Calculated properties

When tetragonal BiOCl (lattice parameters and atomic positions from r2SCAN+rVV10) is calculated with QSGW, the calculated band gap is 4.66 eV. When it is measured, the band gap is 3.4 eV.
We ran r²SCAN0 on CdSiP2 (I-42d) (on the r2SCAN structure) and found that its calculated band gap is 2.80 eV. When it is measured, the band gap is 2.2 eV.
When tetragonal PbTiO3 (P4mm) (on the r2SCAN structure) is calculated with DD-r²SCANH with spin-orbit coupling, the calculated band gap is 3.39 eV.
We ran PBE0 on EuLiPSe4 (Ama2, No. 40) and found that its calculated band gap is 2.49 eV. In the lab, it shows an optical gap of 2.0 eV (at an unstated temperature).
When ZnBr2 (I41/acd) is calculated with revTPSS (remark: it relaxed far from the starting structure), the calculated band gap is 3.94 eV.
We ran DD-RSH-CAM with spin-orbit coupling on CuN3 (I41/a) (on the r2SCAN structure) and found that its calculated band gap is 3.54 eV. In experiments on it, the band gap is 4.17 eV.
When antifluorite SnMg2 (Fm-3m, No. 225) is calculated with HSE06 hybrid DFT, the calculated band gap is 0.20 eV. When it is measured, the band gap is 0.33 eV (0 K, indirect).
We ran r²SCAN0 on InNaO2 (R-3m, No. 166) and found that its calculated band gap is 4.85 eV. In experiments on InNaO2 (R-3m), the band gap is 3.9 eV (rhombohedral delafossite, powder, diffuse reflectance spectroscopy).
We ran r²SCAN+D4 on filled skutterudite Fe4CeP12 and found that its calculated band gap is 0.57 eV. Measurements on it find a band gap of 0.13 eV (filled skutterudite, single crystal, fit to activated behaviour).
When Sn2Ta2O7 (Fd-3m) is calculated with HSE06+D3, the calculated band gap is 2.29 eV.
We ran r2SCAN meta-GGA on spinel Cr2ZnS4 (Fd-3m, No. 227) and found that its calculated band gap is 0.93 eV.
When FeOCl (Pmmn, No. 59) is calculated with optB86b-vdW, the calculated band gap is 0.22 eV. Experimentally, it has a band gap of 1.9 eV.
When B3 BeTe (at the r2SCAN geometry) is calculated with mBJ, the calculated band gap is 2.71 eV. When it is measured, the band gap is 2.8 eV (indirect).
When ReK2H9 (P-62m, No. 189) is calculated with rVV10, the calculated band gap is 4.96 eV.
We ran r²SCANh on Gd2O3 (Ia-3) (on the r2SCAN structure) and found that its calculated band gap is 4.86 eV. Experimentally, it has a band gap of 5.6 eV.
We ran vdW-DF3-opt2 on SnMgSrSe4 (Fdd2, No. 43) and found that its calculated band gap is 1.70 eV. In experiments on SnMgSrSe4 (orthorhombic), the band gap is 1.8 eV.
When RhCeAs (Pnma, No. 62) is calculated with vdW-DF-cx, the calculated band gap is 0.00 eV.
When rock-salt BaTe (lattice parameters and atomic positions from r2SCAN+rVV10) is calculated with QSGW with the vertex, the calculated band gap is 3.09 eV.
When Sm2Mn3Sb4S12 (C2/m) is calculated with r²SCAN, corrected for spin-orbit coupling (remark: 4f levels left out), the calculated band gap is 1.16 eV. Experiment gives it an optical gap of 1.5 eV.
When Al2ZnO4 spinel (Fd-3m, No. 227) is calculated with BEEF-vdW, the calculated band gap is 3.99 eV.
We ran r²SCAN0 on rock-salt CsF (Fm-3m) and found that its calculated band gap is 8.46 eV. In experiments on it, the band gap is 9.8 eV (single crystal, direct).
When La3Te4 (I-43d, No. 220) (lattice parameters and atomic positions from r2SCAN+rVV10) is calculated with mBJ, the calculated band gap is 0.00 eV.
When kyawthuite (BiSbO4) is calculated with r²SCANh, the calculated band gap is 4.30 eV.
We ran revTPSS on TaKO3 (Pm-3m, No. 221) and found that its calculated band gap is 2.23 eV. As measured, it has a band gap of 3.5 eV (powder, diffuse reflectance).
When NiPS3 (C2/m, No. 12) (lattice parameters and atomic positions from r2SCAN+rVV10) is calculated with r²SCANh, the calculated band gap is 2.66 eV. Experimentally, it has a band gap of 1.6 eV (monoclinic, approximate).
We ran r²SCANh on cubic TiBaO3 (Pm-3m, No. 221) and found that its calculated band gap is 3.00 eV. In experiments on it, the band gap is 3.41 eV (thermal gap from high-temperature equilibrium conductivity (above 600 C), conductivity minimum vs PO2).
We ran PBE0 on alpha-Cr2O3 and found that its calculated band gap is 5.34 eV. In the lab, Cr2O3 (R-3c) shows a band gap of 3.5 eV (eskolaite).
We ran HSEsol on antiferroelectric orthorhombic HfPbO3 and found that its calculated band gap is 3.75 eV. As measured, it has a band gap of 3.4 eV (perovskite, optical measurement).
We ran vdW-DF2 on antifluorite Na2S (Fm-3m) and found that its calculated band gap is 2.33 eV.
When tetragonal AuCsCl3 perovskite (lattice parameters and atomic positions from r2SCAN+rVV10) is calculated with B3LYP, the calculated band gap is 1.31 eV.
We ran vdW-DF2 on orthorhombic PdS2 and found that its calculated band gap is 0.18 eV. Experiment gives PdS2 (Pbca) a band gap of 0.7 eV.
We ran HSE06, corrected for spin-orbit coupling on Hg3Bi2S2Cl8 (C2/m, No. 12) and found that its calculated band gap is 3.52 eV. Experimentally, it has a band gap of 3.26 eV (optical measurement).